* Na₃CuAgAuC₆ in Cm, #8: PET-MAD-S 1.6 (machine-learned potential) bulk modulus 46 GPa
* Ba₄Zn₂AsP₃ in Cm, #8: DFT-PBEsol mean electron effective mass 0.40 m_e
* PtNi4 in I4/m, -1.5% uniaxial strain along [110]: DFT-r2SCAN lattice constant c 3.627 Å, density 12.36 g/cm³, mean distance to the nearest neighbour 2.467 Å, shortest distance from Pt to its first shell of neighbours 2.526 Å, longest distance from Pt to its first shell of neighbours 2.565 Å, mean transverse strain 0.522 %
* Nb₃SeS₈ in C2/m, #12: HSE06+D3(BJ) calculated band gap 0.0 eV
* CuIn₂AsTe₂ in I4̄m2, #119: DFT (LDA) volume 28 Å³/atom
* HfRuRhGa in F4̄3m, #216: SCAN density of states within about 0.2 eV of the Fermi level 0.083 states/eV per atom
* Co4HfTiSi4 in Cmmm: DFT-HSE06 calculated band gap 0.0 eV
* MoP in I4₁md, #109: PET-OMat-S (machine-learned potential) volume 15 Å³/atom; vs measured: MoP (P-6m2): volume 14.35 Å³/atom (diffraction)
* δ-Pd₂Al₃, at 3 GPa: MEAM (force field) lowest optical phonon at the zone centre (negative if imaginary) 95.70 cm⁻¹
* A15 V₃Pb: BLYP density of states within about 0.2 eV of the Fermi level 1.625 states/eV per atom
* GaAl₂As₃ in I4̄m2, #119, +2.4% (110) biaxial strain, out-of-plane dimension fixed: PET-OMAD-S (machine-learned potential) energy relative to the unstrained cell 11.46 meV/atom, mean in-plane stress, positive in tension 3.192 GPa
* Ba₄ClF₇ in Pm, #6: PET-MAD-S 1.6 (machine-learned potential) lowest optical phonon at the zone centre (negative if imaginary) 36.43 cm⁻¹